Computed values

At the PBEsol level, WPt5Cu4 (P4/mmm, no. 123) shows a volume per atom of 13.6 A^3/atom. According to r²SCAN, SrGa2S4 (strontium gallium sulfide) (I422, no. 97) has a volume per atom of 23.8 A^3/atom. At the HSE06 level, the (001) surface of AuAlS2 (C2/c) (14.6 Å film) shows a theoretical band gap of 2.23 eV. At the PBEsol level, a neutral Sr vacancy (site 1 of 2) in NaSr2LaS4 (P2/m) (32-atom cell) (remark: doubtful: the moment doesn't fit the electron count, so bands are partly filled on this k-mesh) shows a theoretical largest gap near EF of 1.747 eV and a theoretical E_gap (HOMO-LUMO) of 0.000 eV. According to PBEsol, vanadium at the platinum position in Pt2Al3 (P-3m1, no. 164) (1 in 18) has a density of states within about 0.4 eV of the Fermi energy of 0.264 states/eV per atom, an electron spin polarization in an energy window around EF of 3.89 %, a net magnetic moment of the simulation cell (spin only) of 2.935 Bohr magnetons and a maximum atom-resolved spin moment of 2.025 Bohr magnetons. According to AM05, the (101) surface plane of PtAu4 (I4/m, no. 87) (6.9 Å film) has a work function φ of 5.01 eV. According to HISS, the (010) surface plane of Y2LuScO6 (P21/c, no. 14) (5.5 Å film) (remark: doubtful: it includes the strain energy of another functional's geometry) has a surface formation energy of 1.51 J m⁻². According to r²SCAN+SOC, the (010) surface plane of CoAsS (cobalt arsenic sulfide) (Pmn21, no. 31) (4.5 Å film) (remark: doubtful: it includes the strain energy of another functional's geometry) has a surface formation energy of 1.89 J m⁻². According to PBEsol, a neutral Sr interstitial in Sr2Pt4NiGe3 (P-4m2) (30-atom cell) has a density of states within about 0.4 eV of the Fermi energy of 0.499 states/eV per atom. At the PET-OMat-S (machine-learned potential) level, the (100) surface of Na2TlPS4 (I-42m) (14.1 Å film) shows a surface formation energy of 0.21 J m⁻². According to SevenNet-0 (machine-learned potential), Ba3In2P4 (C2/m, no. 12) has a G_Hill of 13.56 GPa, a Young's modulus (Voigt–Reuss–Hill average) of 35.74 GPa, a highest zone-center phonon frequency of the computed cell of 283.7 cm⁻¹, a Poisson's ratio (Voigt–Reuss–Hill average) of 0.317, a longitudinal sound velocity vl (polycrystalline) of 3.312 km/s and a polycrystalline shear wave velocity of 1.713 km/s. According to HSE06, FrLiPo (P4/nmm, no. 129) has a theoretical largest gap near EF of 1.836 eV and a theoretical E_gap (HOMO-LUMO) of 1.836 eV. According to HSE06, a neutral vanadium antisite on the chromium site (next to 2 Cr and 6 V) in V3Cr5 (Im-3m, no. 229) (32-atom cell, Cr-rich) (remark: doubtful: it includes the strain energy of another functional's geometry) has an energy of formation of -2.38 eV. At the r²SCAN level, a slab cut parallel to the (110) plane of CdSnSb2 (about 14 Å thick, with Bi for the outermost Sb) shows a valence band maximum below the vacuum level of 4.56 eV. According to HSE06, a slab cut parallel to the (0001) plane of TaNi3 (about 13 Å thick, with Co for the outermost Ni) (remark: doubtful: the result may owe much to the strain of another method's geometry) has a work function φ of 4.75 eV. At the r²SCAN+SOC level, a neutral H interstitial in VRuCoSi3 (R3m) (24-atom cell) shows a density of states within about 0.4 eV of the Fermi energy of 0.491 states/eV per atom. According to PBEsol, the (11-20) surface plane of Ti4SnPN2 (P-6m2, no. 187) (7.8 Å film) has a density of states within about 0.2 eV of the Fermi energy of 0.542 states/eV per atom. According to LDA, Ge5Si2C (Cmm2, no. 35) (remark: doubtful) has a density of states within about 0.4 eV of the Fermi energy of 0.079 states/eV per atom. At the PET-MAD-S 1.6 (machine-learned potential) level, the (10-11) surface plane of Ag2Al3 (R-3m, no. 166) (5.1 Å film) shows a surface formation energy of 1.00 J m⁻². At the rev-vdW-DF2 level, Sb2AsS2 (C2/m, no. 12) shows a volume per atom of 24.2 A^3/atom. When Sb2AsS2 (C2/m) is measured, the volume is 24.04 Å³/atom (diffraction). At the r²SCAN+D3(BJ) level, TiTa5 (P21/m, no. 11) shows a volume per atom of 17.6 A^3/atom. At the rVV10 level, a sheet of MnGeS4 (C2/m) (2 layers) shows a magnetic moment per atom of 0.47 Bohr magnetons per atom. At the r²SCAN+D3(BJ) level, Ba2Pd3AuSn4 (P-4m2, no. 115) shows a density of states within about 0.4 eV of the Fermi energy of 0.496 states/eV per atom. According to PBEsol, the (110) surface plane of BeCu (Pm-3m, no. 221) (20.7 Å film) has a density of states within about 0.2 eV of the Fermi energy of 0.259 states/eV per atom.